Task: estimate the WC result for In4SiO8 (C2/m, #12) (under 16 GPa).
Answer: volume 11.4 Å³/atom

Q: What does DFT-PBEsol give for Ni5Co2Cu4 (Cm, #8)?
A: The formation enthalpy is 0.07 eV atom⁻¹.

Q: What does DFT-PBEsol give for Cu3Ni (P63/mmc, #194)?
A: The electronic density of states near the Fermi level (within about 0.2 eV) is 0.482 states/eV per atom.

Q: What does rev-vdW-DF2 give for C2BrNO (P-1, #2) (in the C2ClNO lattice) (remark: doubtful)?
A: The reciprocal of the direction-averaged inverse hole effective mass is 3.082 m₀.

Task: estimate the DFT-PBEsol result for Ir7In (Fm-3m, #225).
Answer: polycrystalline P-wave velocity 5.297 km/s, polycrystalline shear wave velocity 2.980 km/s and Debye temperature from elastic constants 403.9 K

Task: estimate the DFT-r2SCAN result for Ag3Al5 (Cm, #8) (+2% (001) biaxial strain).
Answer: maximum distance from Ag to its first-shell neighbors 2.981 Å and (001) out-of-plane strain -1.967 %

Q: What does HISS give for hexagonal diamond Si (P63/mmc) (+1.5% shear strain between [0001] and [1-100]) (remark: doubtful)?
A: The electron effective mass is 0.26 m₀.
Experimentally, unstrained Si (phase not stated) has an electron mass of 0.19 m_e (lowest value of the anisotropic mass).

Q: What does r²SCAN+rVV10 give for SnTe2 (P63mc, #186) (-2% (0001) biaxial strain)?
A: The (0001) out-of-plane strain is 4.138 %.

Q: What does r²SCAN+rVV10 give for Cr8Pt (I4/mmm) (on the lattice of V8Pt)?
A: The electronic density of states near the Fermi level (within about 0.2 eV) is 1.052 states/eV per atom.

Q: What does SevenNet-0 (machine-learned potential) give for Zn2Pd3Pt3 (Pmmm)?
A: The bulk modulus B is 176 GPa.

Q: What does AM05 give for Ti4InO3 (P63/mmc) (on the lattice of Ti4InN3)?
A: The electronic density of states near the Fermi level (within about 0.4 eV) is 0.595 states/eV per atom.

Task: estimate the DFT-HSE06 result for Cu2MnHfS4 (I-42m, #121) (+1% (010) biaxial strain).
Answer: electron effective mass 0.59 m₀

Q: What does rev-vdW-DF2 give for SiO2 (P-3m1, #164)?
A: The volume is 9.6 Å³/atom.
Measurements on SiO2 (P3121) find a volume of 12.58 Å³/atom (diffraction).

Q: What does TASK give for C2H18CdN2O12S2 (P-1, #2) (under 1 GPa) (remark: doubtful)?
A: The reciprocal of the direction-averaged inverse hole effective mass is 3.598 m₀.

Q: What does DD-r²SCANH give for wurtzite GaP (P63mc)?
A: The calculated smallest valence-to-conduction band gap at the same k-point is 2.221 eV.
In experiments on GaP (P63mc), the band gap is 2.19 eV (nanostructure, film, 10 K, photoluminescence excitation).

Task: estimate the MACE-MPA-0 (machine-learned potential) result for Cd2SnCuO4 (Imm2, #44).
Answer: formation enthalpy -0.94 eV atom⁻¹

Task: estimate the DFT-HSE06 result for ScRuZn5 (P4/mmm, #123).
Answer: bulk modulus B 86 GPa

Task: estimate the CHGNet 0.3.0 (machine-learned potential) result for TiTaO4 (C2/m, #12).
Answer: bulk modulus B 110 GPa

Q: What does WC give for K6Na6BiAs3 (Cm, #8) (remark: doubtful: it includes the strain energy of another functional's geometry)?
A: The formation enthalpy is -0.44 eV atom⁻¹.

Q: What does SCAN give for Zn2Sr (Fd-3m, #227)?
A: The electronic density of states near the Fermi level (within about 0.2 eV) is 0.624 states/eV per atom.

Task: estimate the DFT-PBEsol result for PbSnZnSe3 (I4mm) (at 1 GPa).
Answer: volume 24.5 Å³/atom

Task: estimate the r²SCAN+rVV10 result for CaPt2GeSi (P4/nmm, #129).
Answer: electronic density of states near the Fermi level (within about 0.2 eV) 0.413 states/eV per atom

Task: estimate the B3PW91 result for EuCuTeF (P4/nmm, #129).
Answer: net spin moment 1.75 μB/atom

Task: estimate the WC result for PdSn4 (Ccce, #68) (uniaxial strain ε = +3% along [100]).
Answer: electronic density of states near the Fermi level (within about 0.2 eV) 0.413 states/eV per atom

Task: estimate the rev-vdW-DF2 result for MoTe2 (P-6m2, #187) (under 2 GPa) (remark: doubtful: two programs disagree under rev-vdW-DF2).
Answer: reciprocal of the direction-averaged inverse hole effective mass 2.177 m₀

Task: estimate the WC result for a nanosheet of ordered SnS0.5Se0.5.
Answer: ionization energy 4.32 eV

Q: What does PET-OMAD-S (machine-learned potential) give for CaIn2Te4 (I422, #97) (-1.5% (001) biaxial strain)?
A: The E(ε) − E(0) is 2.579 meV per atom and the average in-plane normal stress (+ tensile, − compressive) is -0.851 GPa.

Q: What does MS1 give for VAs (I41md, #109)?
A: The formation enthalpy is -0.52 eV atom⁻¹.

Q: What does DFT-HSE06 give for CuHg2GaSe3S (Cm, #8)?
A: The calculated band-gap energy is 0.57 eV.

Task: estimate the PET-OMat-S (machine-learned potential) result for PdCu2Si (P4/mmm, #123).
Answer: Voigt–Reuss–Hill shear modulus 36.08 GPa, Young's modulus E in the Hill approximation 100.4 GPa, energy difference ΔE with respect to the I4/mmm phase 14.46 meV per atom and Poisson's ratio (Voigt–Reuss–Hill average) 0.392

Q: What does DFT-r2SCAN give for Rb4ZrTiBi4 (I222, #23)?
A: The reciprocal of the direction-averaged inverse hole effective mass is 0.345 m₀, the Voigt–Reuss–Hill shear modulus is 5.80 GPa, the Young's modulus E in the Hill approximation is 15.51 GPa, the Poisson's ratio (Voigt–Reuss–Hill average) is 0.336 and the polycrystalline P-wave velocity is 2.185 km/s.

Q: What does B3LYP give for CF4 (C2/c, #15)?
A: The calculated band-gap energy is 12.04 eV.